compound & symmetry & system & functional & remark & result & experimental value \\
\hline
TiRh3 & Pm-3m & [111] axis strained uniaxially by +3% & LDA (VWN) & - & DOS near E_F (about ±0.2 eV) 0.971 states/eV per atom; average electron speed at the Fermi level 3.900 10⁵ m/s & - \\
TiNbAl & P63/mmc & - & DFT (PBEsol) & - & DOS near E_F (about ±0.2 eV) 0.463 states/eV per atom; G_VRH 81.40 GPa; Hill-averaged Young's modulus 206.2 GPa; C11 267.8 GPa; C12 109.4 GPa; C13 63.94 GPa & - \\
dimanganese boride & I4/mcm & at the lattice parameters of Co2B & HSE06 hybrid DFT & - & DOS near E_F (about ±0.2 eV) 0.640 states/eV per atom & - \\
W2Rh & Fd-3m & at the lattice parameters of Cr2Rh & PBEsol+SOC & - & DOS near E_F (about ±0.2 eV) 0.514 states/eV per atom & - \\
MgYAuGa & F-43m & [110] axis strained uniaxially by +2% & DFT (PBEsol) & doubtful & DOS near E_F (about ±0.2 eV) 0.340 states/eV per atom; average electron speed at the Fermi level 8.188 10⁵ m/s & - \\
SrCo2As2 & I4/mmm & - & DFT (PBEsol) & - & DOS near E_F (about ±0.2 eV) 0.712 states/eV per atom; spin polarization P close to the Fermi level 29.71 %; largest local magnetic moment (spin contribution) 0.435 Bohr magnetons & - \\
SrMg2Cu & R3m & at the lattice parameters of SrMg2Pt & v2-sregTM & - & DOS near E_F (about ±0.2 eV) 0.665 states/eV per atom; average electron speed at the Fermi level 5.519 10⁵ m/s & - \\
Sc2ZrMg & Pmmm & - & r2SCAN meta-GGA & doubtful: the average over energy may be far from the value at the Fermi level itself, and can even change the other way & DOS near E_F (about ±0.2 eV) 1.497 states/eV per atom & - \\
β-erbium dihydride & Fm-3m & (110) biaxial strain, ε = +1% & DFT (PBEsol) & - & DOS near E_F (about ±0.2 eV) 2.365 states/eV per atom; average electron speed at the Fermi level 0.512 10⁵ m/s; spin polarization P close to the Fermi level -90.21 %; largest local magnetic moment (spin contribution) 2.492 Bohr magnetons; strain energy E_s 1.004 meV atom⁻¹; mean in-plane normal stress in the tension-positive convention 1.515 GPa & unstrained ErH2 (Fm-3m): ordered moment = 2.75 μB (powder, for Er, 166Er Mössbauer hyperfine field) \\
Al2SiO & I-42d & - & TASK & - & DOS near E_F (about ±0.2 eV) 0.045 states/eV per atom & - \\
InGa3AsSb3 & Cm & 3 GPa & optB88-vdW & - & DOS near E_F (about ±0.2 eV) 0.384 states/eV per atom & - \\
MnCu4In & F-43m & [110] axis strained uniaxially by +1% & r2SCAN meta-GGA & - & DOS near E_F (about ±0.2 eV) 0.323 states/eV per atom; spin polarization P close to the Fermi level 25.25 %; largest local magnetic moment (spin contribution) 4.303 Bohr magnetons; strain energy E_s 0.549 meV atom⁻¹; axial stress under uniaxial loading (tensile positive) 1.321 GPa & unstrained MnCu4In (P63mc): ordered moment = 4.5 μB (for Mn, at 22 K, by neutron diffraction) \\
CaRuPb2O6 & R-3 & - & revTPSS & - & DOS near E_F (about ±0.2 eV) 0.279 states/eV per atom; spin polarization P close to the Fermi level 43.26 %; largest local magnetic moment (spin contribution) 1.294 Bohr magnetons & - \\
Zr3O & R-3c & - & DFT (PBEsol) & - & DOS near E_F (about ±0.2 eV) 0.441 states/eV per atom & - \\
Ti4SiC2S & P-6m2 & - & BEEF-vdW & - & DOS near E_F (about ±0.2 eV) 0.379 states/eV per atom & - \\
Au4PdIn & C2/m & - & WC & - & DOS near E_F (about ±0.2 eV) 0.333 states/eV per atom & - \\
TiIr & Cmmm & (001) biaxial strain, ε = -0.75% & GAM & - & DOS near E_F (about ±0.2 eV) 0.859 states/eV per atom; average electron speed at the Fermi level 3.629 10⁵ m/s; strain energy E_s 3.441 meV atom⁻¹; mean in-plane normal stress in the tension-positive convention -3.492 GPa & - \\
Pt2B & P63/mmc & (0001) biaxial strain, ε = +2.25% & OFR2 & - & DOS near E_F (about ±0.2 eV) 0.554 states/eV per atom; mean in-plane normal stress in the tension-positive convention 6.459 GPa & - \\
TiNbSi2 & C2/m & - & WC & - & DOS near E_F (about ±0.2 eV) 0.565 states/eV per atom; average electron speed at the Fermi level 4.680 10⁵ m/s & - \\
TiTaCu & P4/nmm & at the lattice parameters of TiWCu & HSE06 hybrid DFT & - & DOS near E_F (about ±0.2 eV) 0.684 states/eV per atom & - \\
Ti4N & Pm-3m & - & r2SCAN+SOC & - & DOS near E_F (about ±0.2 eV) 0.923 states/eV per atom & - \\
In3Zn2Sn & P4/mmm & - & r2SCAN meta-GGA & - & DOS near E_F (about ±0.2 eV) 0.415 states/eV per atom & - \\
Pt2Ag3 & R-3m & - & HISS & - & DOS near E_F (about ±0.2 eV) 0.295 states/eV per atom & - \\
Ba2CuZn & R3m & - & DFT-LDA & - & DOS near E_F (about ±0.2 eV) 0.844 states/eV per atom; average electron speed at the Fermi level 3.918 10⁵ m/s & - \\